Task: estimate the HSE06 result for HgCdS$_2$ [Cm].
Answer: E$_{form}$ -0.48 eV atom⁻¹

Q: What does MS0 give for Co4Ag2AlSn [P4/mmm] (1 + 1 superlattice) (remark: doubtful: it includes the strain energy of another functional's geometry)?
A: The E$_{form}$ is 0.02 eV atom⁻¹.

Q: What does OFR2 give for C15 NbCo$_2$ (remark: doubtful: it includes the strain energy of another functional's geometry)?
A: The E$_{form}$ is -0.16 eV atom⁻¹.
Experimentally, NbCo2 (Fd-3m) has a formation enthalpy of -13.7 kcal/mol (298 K).

Task: estimate the PET-OMAD-S (machine-learned potential) result for MnP-type ZrTe [Pnma].
Answer: E$_{form}$ -0.95 eV atom⁻¹

Q: What does PBEsol give for PuGa2 [P6/mmm]?
A: The E$_{form}$ is -0.48 eV atom⁻¹.
When PuGa2 (P6/mmm) is measured, the formation enthalpy is -189.9 kJ/mol (solution calorimetry).

Task: estimate the MACE-MPA-0 (machine-learned potential) result for MgPb2SnSe4 [C2/m].
Answer: E$_{form}$ -0.67 eV atom⁻¹

Task: estimate the r2SCAN result for Fe$_3$Ru [P6$_3$/mmc] (remark: doubtful: a missing or small moment may come from starting with too little spin, or none).
Answer: E$_{form}$ 0.51 eV atom⁻¹

Task: estimate the HSE06 result for LaYOs4 [Pmma] (2 + 2 superlattice).
Answer: E$_{form}$ -0.10 eV atom⁻¹

Task: estimate the r2SCAN result for BaGa$_3$Al [I4mm].
Answer: E$_{form}$ -0.45 eV atom⁻¹

Task: estimate the MACE-MPA-0 (machine-learned potential) result for A15 Cr$_3$Rh [Pm$\bar{3}$n].
Answer: E$_{form}$ 0.06 eV atom⁻¹

Q: What does PET-OMat-S (machine-learned potential) give for CuAuNiSn$_2$ [P3m1]?
A: The E$_{form}$ is -0.10 eV atom⁻¹.

Task: estimate the LAK result for ScGaNb2O8 [P2] (1 + 1 superlattice) (remark: doubtful: it includes the strain energy of another functional's geometry).
Answer: E$_{form}$ -3.07 eV atom⁻¹

Task: estimate the SOGGA result for CoNiCuSn [Pm] (2 + 2 superlattice) (remark: doubtful: it includes the strain energy of another functional's geometry).
Answer: E$_{form}$ -0.09 eV atom⁻¹

Q: What does PBEsol give for Ti$_2$Si [P4/nmm]?
A: The E$_{form}$ is -0.69 eV atom⁻¹.

Q: What does revTPSS give for InAl$_2$NAs$_2$ [P3m1]?
A: The E$_{form}$ is -0.29 eV atom⁻¹.

Q: What does PBEsol give for TaNb$_5$ [P$\bar{3}$m1]?
A: The E$_{form}$ is 0.00 eV atom⁻¹.

Task: estimate the WC result for Ti$_4$CrMoCo$_2$ [P4/mmm] (1 + 1 superlattice) (remark: doubtful: it includes the strain energy of another functional's geometry).
Answer: E$_{form}$ -0.23 eV atom⁻¹

Task: estimate the r2SCAN+D3(BJ) result for Zr$_2$Sn$_2$S$_4$Se$_3$Te [P3m1] (4 + 4 superlattice).
Answer: E$_{form}$ -1.04 eV atom⁻¹

Q: What does r2SCAN give for ScRh$_2$NiC [P4/mmm]?
A: The E$_{form}$ is -0.45 eV atom⁻¹.

Q: What does MACE-MPA-0 (machine-learned potential) give for Rb$_2$KCu$_3$AsP [R3m]?
A: The E$_{form}$ is -0.27 eV atom⁻¹.

Task: estimate the HSE06 result for TaTiW$_2$ [P4/mmm] (1 + 1 superlattice) (remark: doubtful: it includes the strain energy of another functional's geometry).
Answer: E$_{form}$ 0.05 eV atom⁻¹

Task: estimate the r2SCAN result for Hf$_3$Ti$_3$Au$_2$ [Pmma] (2 + 2 superlattice).
Answer: E$_{form}$ -0.27 eV atom⁻¹

Task: estimate the r2SCAN result for 2H-AuAlO2 [P63/mmc].
Answer: E$_{form}$ -1.85 eV atom⁻¹

Q: What does HSE06 give for LiAu$_2$ [Fd$\bar{3}$m] (remark: doubtful: it includes the strain energy of another functional's geometry)?
A: The E$_{form}$ is -0.32 eV atom⁻¹.